DFT results

SnGe2Si2 in R3m was studied in GFN1-xTB (tight binding), where its elastic stiffness coefficient c44 equals 25.30 GPa, its Poisson's ratio (Voigt–Reuss–Hill average) equals 0.310 and its Vickers hardness (empirical model) equals 4.302 GPa. A neutral silicon monovacancy (next to 2 Ge, 3 Si and 5 W) in W2GeSi3 in Cmmm (24-atom host supercell) was studied in DFT (PBEsol), where its mean radial displacement of the defect's first coordination shell (positive outward) equals -0.033 angstrom and its maximum host-atom displacement equals 0.165 angstrom. Within DFT (PBEsol), the (001) surface plane of ZrTiO4 in P2/c (7.6 Å thick) is found to have a mean nearest-neighbour distance of 1.927 angstrom, a film thickness t from the outermost nuclear positions of 6.080 angstrom and a minimum atomic pair distance r_min of 1.800 angstrom. The (10-10) surface plane of TiS in P6_3/mmc (11.0 Å thick) was studied in DFT-LDA, where its specific surface energy equals 1.5 J/m^2. The (11-20) surface of Ga2NAs in P3m1 (5.4 Å film) was studied in PBEsol+D3(BJ) (remark: doubtful: it includes the strain energy of another functional's geometry), where its specific surface energy equals 0.8 J/m^2. CdSnI3Br in Cm was studied in PET-OMat-S (machine-learned potential) (remark: doubtful: it includes the strain energy of another functional's geometry), where its mixing enthalpy with respect to C2/m CdSnBr4 and C2/m CdSnI4 equals 3.009 meV atom⁻¹. Within DFT (PBE), Al3BSb4 in P-43m (remark: doubtful: the gap is so narrow that the bands may be crossed or inverted) is found to have a computed E_g of 0.0 eV. Within r2SCAN meta-GGA, the (110) surface plane of Ba2CaMoO6 in Fm-3m (11.8 Å thick) is found to have a CBM depth below vacuum of 2.7 eV. A freestanding sheet of h-GaTe (1 layer thick) was studied in PBE+D3(BJ), where its CBM depth below vacuum equals 3.8 eV. The (11-20) surface of ScGaN2 in P3m1 (5.0 Å film) was studied in HSE06 hybrid DFT, where its computed smallest direct gap equals 2.688 eV. A sheet of SnGeSSe3 in Pm (1 layer) was studied in r2SCAN+D3(BJ), where its formation energy from the elements equals -0.2 eV atom⁻¹. The (110) surface of FePtNi2 in Imma (8.5 Å film) was studied in DFT (PBEsol), where its net magnetization equals 1.2 μ_B/atom. A freestanding sheet of WMo2S6 in Cm (2 layers thick) was studied in DFT-LDA (remark: doubtful), where its ionization potential equals 5.6 eV. Within HSE06 hybrid DFT, the (11-20) surface plane of ZrSiC2 in P3m1 (6.6 Å thick) (remark: doubtful: the cells may differ in a second way, such as a distortion that only some of them made, so their differences needn't come from the stated change) is found to have a computed E_g of 1.2 eV. Within DFT (PBEsol), Pb substituting for Bi in LaBiO3 in R3c (1 in 6) is found to have a length of lattice vector a of 6.203 angstrom, a cell length c of 14.94 angstrom, an avg. dopant–NN distance (6 neighbors) of 2.388 angstrom and a volume change per atom of -0.286 %. The (11-20) surface plane of NaBiSSe in R3m (6.1 Å thick) was studied in HSE06@PBE, where its computed smallest direct gap equals 1.282 eV. In experiments on bulk CuInSe2 (chalcopyrite, I-42d), the band gap is 0.98 eV. Within HSEsol, the (110) surface plane of chalcopyrite CuInSe2 in I-42d (6.1 Å thick) is found to have a computed E_g of 1.4 eV. The (100) surface plane of Si3C2Ge in Imm2 (4.8 Å thick) was studied in DFT (PBEsol), where its workfunction equals 5.2 eV. Within SevenNet-l3i5 (machine-learned potential), Ta2NbSi6 in C222 is found to have a formation energy from the elements of -0.5 eV atom⁻¹. RbZnBr3 in P63/mmc was studied in PET-OMat-S (machine-learned potential), where its formation energy from the elements equals -1.3 eV atom⁻¹. The (100) surface plane of BeAgGaS3 in P-1 (14.6 Å thick) was studied in DFT (PBE), where its CBM depth below vacuum equals 5.3 eV. As measured, GaP (F-43m) has a bulk modulus of 88.7 GPa. Within GFN1-xTB (tight binding), zinc-blende GaP in F-43m is found to have an incompressibility of 69 GPa. Within PET-OMat-S (machine-learned potential), a neutral zirconium monovacancy in ZrTi2N3 in P-3m1 (24-atom cell, chemical potentials of the pure elements) is found to have an energy of formation of 2.7 eV. Substitutional selenium on the tellurium site (next to 2 Pb and 4 Sn) in PbSnTe2 in P4/mmm (1 of 16 replaced) was studied in DFT (PBEsol), where its energy of substitution equals -0.2 eV.